First-principles data

When TaVO5 (Pnma) is measured, the volume is 16.19 Å³/atom (diffraction). Within PET-OMAD-S+D3(BJ) (machine-learned potential), TaVO5 in P21/m is found to have a volume per atom of 11.4 Å^3/atom.